DFT results

We ran DFT-PBEsol on FePt6Cd in P4/mmm and found that its cell volume per atom is 15.0 Å³ per atom.

When Ni₄InSn₂Sb in Pmm2 (same cell size and shape as Au₄InSn₂Sb) is calculated with r2SCAN+rVV10 (remark: doubtful: a control may not isolate what it is meant to, or may not be quite as described), the DOS within ~0.2 eV of EF is 0.870 states/eV per atom.

When Ba₂CuF₆ in I4/mmm is calculated with rVV10, the net magnetization is 0.11 Bohr magnetons per atom.

We ran BEEF-vdW on Co₄PtRh₃ in R3m (pressure: 10 GPa) and found that its DOS within ~0.2 eV of EF is 1.233 states/eV per atom, its spin polarisation of the electronic states near the Fermi level is -21.99 % and its maximum local spin moment is 1.793 Bohr magnetons.

When Nb2Si2CGe3 in Cmm2 is calculated with r2SCAN+rVV10, the DOS within ~0.2 eV of EF is 0.541 states/eV per atom.

We ran DFT-r2SCAN on Cs₄TiO₄ in C2/m (remark: doubtful) and found that its CBM effective mass is 2.11 m_e.

When Y3GaSe4S2 in P1 (+3.6% biaxial strain in the (001) plane, other dimensions held) is calculated with PET-OMat-S (machine-learned potential), the ΔE vs. the undeformed cell is 23.56 meV atom⁻¹ and the average in-plane stress (tensile positive) is 3.808 GPa.

When InGaTeS in Cm (ordered Cm structure with 50% unlike-atom pairs) is calculated with M06-2X, the calculated band gap is 3.34 eV.

We ran DFT-PBEsol on Cs3H2F in Cmcm and found that its formation enthalpy is -1.02 eV per atom.

When L12 FePd₃ (pressure: 5 GPa) is calculated with r2SCAN+SOC, the net magnetization is 1.10 Bohr magnetons per atom. Measurements on FePd3 (Pm-3m) at ambient pressure find a saturation moment per atom of 1.09 μB (experimental moment per formula unit).

We ran rev-vdW-DF2 on A15 Nb and found that its cell volume per atom is 18.2 Å³ per atom. Experiment gives Nb (Im-3m) a volume of 17.98 Å³/atom (diffraction).

We ran DFT-r2SCAN on Mg₃GaSn₄ in Pmmm and found that its a-axis length is 4.311 Å, its b-axis length is 4.500 Å, its cell length c is 9.572 Å, its mass per unit volume is 5.522 g cm⁻³, its mean nearest-neighbour distance is 3.117 Å and its shortest Ga–neighbor distance in the first coordination shell is 3.116 Å.

When LiMnC₂O₆ in R3̄ is calculated with DFT-r2SCAN, the mass per unit volume is 3.285 g cm⁻³, the mean nearest-neighbour distance is 1.446 Å, the a-axis length is 4.616 Å, the cell length c is 14.95 Å and the ⟨d⟩ from the Mn site to its 6 NNs is 2.025 Å.

When W₂Ir₃Ru₃ in P3̄m1 is calculated with MACE-MPA-0 (machine-learned potential), the formation enthalpy is -0.24 eV per atom.

We ran DFT-r2SCAN on YAuOS in Cmme (+1% isotropic strain within the (001) plane) and found that its cell volume per atom is 17.8 Å³ per atom.

We ran DFT-HSE06 on InGaP2 in P3m1 and found that its calculated band gap is 1.46 eV. In experiments on InGaP2 (phase not stated), the band gap is 1.8 eV.